First-principles data

guanajuatite (Bi2Se3) / HSE06 + SOC / intrinsic electron or hole concentration at 600 K 1.1e+16 cm⁻³ / intrinsic electron or hole concentration at 900 K 5.3e+17 cm⁻³
half-Heusler LaPdBi, conduction-band electrons / HSE06 + SOC / thermoelectric power (TEP) at 900 K with doping of 1e+18 per cubic centimetre -14 μV/K / thermoelectric power (TEP) at 900 K with doping of 1e+19 per cubic centimetre -65 μV/K / thermoelectric power (TEP) at 900 K with doping of 1e+20 per cubic centimetre -255 μV/K / thermoelectric power (TEP) at 900 K with doping of 1e+21 per cubic centimetre -121 μV/K
BaCu2O2 (I4_1/amd, No. 141) / r²SCAN / constant-volume specific heat (Cv, 298 K) 0.360 J/(g K)
SrAs2O6 (P-31m, No. 162), conduction-band electrons / HSE06 + SOC / thermoelectric power (TEP) at 300 K with doping of 1e+18 per cubic centimetre -394 μV/K / thermoelectric power (TEP) at 300 K with doping of 1e+19 per cubic centimetre -204 μV/K / thermoelectric power (TEP) at 300 K with doping of 1e+20 per cubic centimetre -64 μV/K
Cu2MoTe4 (I-42m, No. 121), hole transport / HSE06 + SOC / largest ratio of power factor to scattering time at 300 K 5.6 ×10¹⁰ W/(m K² s) / largest ratio of power factor to scattering time at 600 K 17 ×10¹⁰ W/(m K² s) / largest ratio of power factor to scattering time at 900 K 32 ×10¹⁰ W/(m K² s)
Cs3PuO4(OH)2·3H2O (C2/c, No. 15) / r²SCAN / average on-site force constant of Cs 37 N/m / average on-site force constant of Pu 899 N/m / average on-site force constant of O 324 N/m / average on-site force constant of H 250 N/m
PdCrSbO6 (P4_2nm, No. 102) / r2SCAN+U / u_rms of O along c at 298 K 0.059 Å / root-mean-square displacement of oxygen perpendicular to the c axis at 298 K 0.082 Å
TlMnF4·H2O (C2/c) / r2SCAN+U and HSE06 / frequency of the strongest IR mode 3575 cm-1 / integrated molar absorption coefficient of the strongest IR band 1221 km/mol / total integrated IR intensity 4558 km/mol / maximum polar-mode LO frequency ωLO 3605 cm-1
Ba3OS2 (P-3m1, No. 164) / r2SCAN+rVV10 (remark: without LO-TO splitting) / highest Γ-point phonon frequency 303 cm-1
KYbSe2 (R-3m, No. 166) / r2SCAN+rVV10 / minimum Yb–Se interatomic distance 2.85 Å / minimum K–Se interatomic distance 3.27 Å
Na3LiP2O7 (C222_1, No. 20) / r²SCAN / sodium phonon band centre 178 cm-1 / lithium phonon band centre 436 cm-1 / phosphorus phonon band centre 638 cm-1 / oxygen phonon band centre 501 cm-1
Hf2SeS3 (P-3m1), holes / HSE06 + SOC / thermoelectric power (TEP) at 300 K with doping of 1e+18 per cubic centimetre 560 μV/K / thermoelectric power (TEP) at 300 K with doping of 1e+19 per cubic centimetre 363 μV/K / thermoelectric power (TEP) at 300 K with doping of 1e+20 per cubic centimetre 178 μV/K / thermoelectric power (TEP) at 300 K with doping of 1e+21 per cubic centimetre 43 μV/K
ordered GeSe0.5S0.5 (P2_1/m, No. 11), at 300 K / r2SCAN+rVV10 / phonon frequency below which 50% of the heat is carried 52 cm-1 / phonon frequency below which 90% of the heat is carried 110 cm-1
Ag2BeGeSe4 (I-4, No. 82), conduction-band electrons / r2SCAN + SOC / largest ratio of power factor to scattering time at 300 K 4.4 ×10¹⁰ W/(m K² s) / largest ratio of power factor to scattering time at 600 K 13 ×10¹⁰ W/(m K² s) / largest ratio of power factor to scattering time at 900 K 23 ×10¹⁰ W/(m K² s)
SrIrTeO6 (P312) / r²SCAN / dν/dP of the highest-wavenumber mode 5.1 cm-1/GPa / Grueneisen coefficient of the highest-lying vibrational mode 0.70 / γ_min for phonon modes with ω ≥ 50 cm-1 -0.05 / elastic bulk modulus 94 GPa
2H-WS2 / r2SCAN+rVV10 (remark: without LO-TO splitting) / highest Γ-point phonon frequency 442 cm-1; vs experiment: highest zone-centre phonon = 438.3 cm⁻¹ (powder, 300 K, infrared reflectance)